Calculations on BaCuAs (space group No. 187) with r2SCAN-L yield a calculated Eg^dir of 0.779 eV.
Calculations on CsIrSe2 (space group P-3m1) with DFT-HSE06 yield a calculated Eg^dir of 2.247 eV, a hole effective mass (harmonic mean over directions) of 0.865 m_e, a G_VRH of 36.38 GPa, an E_VRH of 91.61 GPa, a c11 of 134.2 GPa and a c12 of 41.53 GPa.
Calculations on AgCuZnSiSe₄ (space group No. 82) (biaxially strained by +1% in the (100) plane) with r2SCAN+SOC yield a calculated Eg^dir of 0.663 eV.
With GW (G0W0@r2SCAN), we obtain for scheelite-type ScVO₄ (space group No. 88) (biaxially strained by -0.75% in the (001) plane) a calculated Eg^dir of 4.113 eV. When unstrained ScVO4 (I41/amd) is measured, the optical gap is 3.49 eV (77 K, lowest band of the luminescence excitation spectrum).
Calculations on ordered ZnS₀.₅Te₀.₅ (space group No. 160) with DFT-HSE06 yield a calculated Eg^dir of 1.214 eV.
With DFT-HSE06, we obtain for Ca₂ScNbO₆ (space group No. 148) (lattice parameters set to Sr₂ScNbO₆ values) a calculated Eg^dir of 4.814 eV.
With PBE0, we obtain for Zr₂SnSe₆ (space group No. 164) a calculated Eg^dir of 2.368 eV.
Calculations on LiLaTe₂ (space group No. 164) with evGW0@r2SCAN yield a calculated Eg^dir of 2.514 eV.
With DFT-HSE06, we obtain for ordered Sc₀.₇₅Al₀.₂₅N (space group No. 166) a calculated Eg^dir of 2.668 eV.
With HSEsol, we obtain for RaAlInTe4 (space group I222) (-2.4% uniaxial strain along [100]) a calculated Eg^dir of 2.188 eV.
With DFT-HSE06, we obtain for LiSrP (space group P4/nmm) a calculated Eg^dir of 1.526 eV.
Calculations on ordered Mg₀.₈Zn₀.₂O (space group No. 71) (biaxially strained by -2% in the (010) plane) with DFT-HSE06 yield a calculated Eg^dir of 5.654 eV.
Calculations on Pb₂ZnSSe₂ (space group No. 164) with DFT-r2SCAN yield a calculated Eg^dir of 0.664 eV.
With DFT-HSE06, we obtain for ZnMoO₄ (space group No. 88) (external pressure of 12 GPa) a calculated Eg^dir of 3.158 eV. When ZnMoO4 (P2/c) at ambient pressure is measured, the band gap is 3.17 eV (powder, diffuse reflectance).
With r2SCAN-L, we obtain for ordered Ta₀.₅Nb₀.₅N (space group No. 25) a calculated Eg^dir of 0.834 eV.
With vdW-DF3-opt1, we obtain for Ca₂GeO₄ (space group No. 55) (lattice parameters set to Ca₂SnO₄ values) a calculated Eg^dir of 2.346 eV.
Calculations on Y₂In₂GaN₅ (space group No. 166) (biaxially strained by -0.75% in the (101̄0) plane) with DFT-r2SCAN yield a calculated Eg^dir of 1.849 eV.
With vdW-DF3-opt2, we obtain for LiCuInAlTe₄ (space group No. 82) (uniaxial strain ∥ [110]: +3%, transverse dimensions constant) a calculated Eg^dir of 1.009 eV.
With DFT-HSE06, we obtain for RbLiSnCl₆ (space group No. 149) a calculated Eg^dir of 4.515 eV.
With DFT-HSE06, we obtain for beta-GaN (+2.4% biaxial strain in (110), no Poisson relaxation) a calculated Eg^dir of 2.587 eV. When unstrained GaN (cubic, F-43m) is measured, the band gap is 3.3 eV.
With DFT-r2SCAN, we obtain for ordered In₀.₅Ga₀.₅N (space group No. 115) (biaxially strained by +1% in the (100) plane) a calculated Eg^dir of 0.520 eV. In experiments on In0.5Ga0.5N (alloy, wurtzite, P63mc), the band gap is 1.75 eV (film, 295 K, optical absorption).
With evGW@r2SCAN, we obtain for KIn₂ClBr₂ (space group No. 139) a calculated Eg^dir of 2.961 eV.
With DFT-HSE06, we obtain for TiIrZnAl (space group F-43m) (-3% uniaxial strain along [111], other dimensions held) a calculated Eg^dir of 1.475 eV.
Calculations on ZrSn2S3Se3 (space group P3m1) with M06-SX yield a calculated Eg^dir of 1.771 eV.